Simulation summary

formula & symmetry & case & method & remark & result & lab value \\
\hline
monoclinic SrGd$_{2}$Ag$_{8}$Ga$_{3}$ & #12 & - & PBE+U & - & largest spin moment on one atom 6.950 μB & - \\
gamma-silicon nitride & #227 & - & PBE+D3(BJ) & doubtful: it includes the strain energy of another functional's geometry & energy relative to the P31c structure 76.06 meV/atom & - \\
HfZrO4 & Pc & +1.6% biaxial strain in the (001) plane & SCAN & - & hole mass (harmonic mean over directions) 1.649 m_e & - \\
PdSeS & P21/c & -0.5% uniaxial strain along [001] & rVV10 & - & lowest optical phonon at the zone centre (negative if imaginary) 30.35 cm⁻¹ & - \\
orthorhombic YSc$_{2}$In$_{2}$N$_{5}$ & #71 & +1% biaxial strain in the (100) plane & DFT (PBEsol) & doubtful & mean electron effective mass 0.40 electron masses & - \\
trigonal Hg$_{6}$S$_{5}$Se & #156 & - & MACE-MPA-0 (machine-learned potential) & - & formation energy -0.15 eV per atom & - \\
CuAu-ordered Ga$_{2}$PAs & - & -3% biaxial strain in the (001) plane & GW (G₀W₀@LDA) & - & calculated band gap 1.40 eV & unstrained GaP0.5As0.5 (alloy, F-43m): band gap = 2.05 eV \\
orthorhombic NbMoN$_{2}$ & #25 & - & PET-OMat-S (machine-learned potential) & - & bulk modulus 341 GPa & - \\
Ga4P2AsSb & Pmm2 & +1% biaxial strain in the (100) plane & DFT (PBE) & - & energy relative to the unstrained cell 1.907 meV/atom; mean in-plane stress, positive in tension 1.332 GPa & - \\
rhombohedral MnTi$_{2}$SnO$_{6}$ & #146 & - & SevenNet-0 (machine-learned potential) & - & bulk modulus 120 GPa & - \\
GeS & Cmcm & - & HSE06@PBE & - & calculated band gap 0.85 eV & GeS (Pnma): band gap = 1.6 eV \\
tetragonal InAlN$_{2}$ & #122 & +1.2% biaxial strain in the (001) plane & DFT (PBEsol) & - & lattice constant a 4.756 Å; lattice constant c 9.066 Å; density 5.500 g/cm³; mean distance to the nearest neighbour 1.970 Å; shortest distance from Al to its first shell of neighbours 1.905 Å; longest distance from Al to its first shell of neighbours 1.905 Å & - \\
orthorhombic In$_{2}$Al$_{2}$PBi$_{3}$ & #25 & +1.2% biaxial strain in the (010) plane & DFT (PBEsol) & - & volume 31.8 Å³ per atom & - \\
tetragonal rutile tin dioxide & - & +2.4% biaxial strain in the (110) plane & LAK & - & volume 12.7 Å³ per atom & unstrained SnO2 (P42/mnm): volume = 11.92 Å³/atom (diffraction) \\
cubic Rb$_{2}$NaFeF$_{6}$ & #225 & - & HSE06 hybrid DFT & - & net magnetic moment 0.50 μB per atom & - \\
KHF2 & I4/mcm & - & DFT (PBE) & - & mean electron effective mass 0.57 electron masses & - \\
AuInAsCl & P3m1 & - & PBE+rVV10L & doubtful: it includes the strain energy of another functional's geometry & formation energy -0.16 eV per atom & - \\
HfTiO4 & P21212 & - & DFT (PBEsol) & - & formation energy -3.36 eV per atom & HfTiO4 (orthorhombic alpha-PbO2 type, disordered, Pbcn): formation enthalpy = -2034 kJ/mol (powder, 298 K, oxide-melt solution calorimetry with tabulated oxide enthalpies) \\
monoclinic SnSiO$_{4}$ & #3 & +2% uniaxial strain along [010] & r2SCAN meta-GGA & - & lattice constant a 5.708 Å; lattice constant b 5.368 Å; lattice constant c 8.380 Å; density 4.130 g/cm³; mean distance to the nearest neighbour 1.713 Å; shortest distance from Si to its first shell of neighbours 1.619 Å & - \\
monoclinic ScInN$_{2}$ & #6 & - & LDA (VWN) & - & calculated band gap 1.39 eV & - \\
tetragonal RbBiRu$_{2}$O$_{6}$ & #123 & on the lattice of KBiRu2O6 & revPBE & - & density of states within about 0.2 eV of the Fermi level 0.481 states/eV per atom & - \\
trigonal GeBiSb$_{3}$S$_{7}$ & #156 & - & rev-vdW-DF2 & - & density 5.046 g/cm³; mean distance to the nearest neighbour 2.719 Å; lattice constant a 3.922 Å; lattice constant c 21.52 Å; mean distance from the S site to its first shell of neighbours 2.790 Å & - \\
WMoP3As & Cm & - & PET-MAD-S 1.6 (machine-learned potential) & - & volume 15.4 Å³ per atom & - \\
orthorhombic Mn$_{7}$FeNi$_{8}$ & #69 & -0.5% uniaxial strain along [100] & DFT (PBE) & - & density of states within about 0.4 eV of the Fermi level 0.810 states/eV per atom; spin polarisation near the Fermi level -48.71 %; largest spin moment on one atom 3.459 μB; energy relative to the unstrained cell 0.034 meV/atom; uniaxial stress, positive in tension -0.282 GPa & - \\